Simulation summary

At the r2SCANh level, kyawthuite (BiSbO4) shows a static dielectric constant of 19.0. Experiment gives BiSbO4 (C2/c) a static permittivity of 20.1 (powder, dielectric measurement at 1 MHz).
At the PBE+D3 level, AgNbO3 (space group Pbcm) shows a formation energy of -1.85 eV/atom.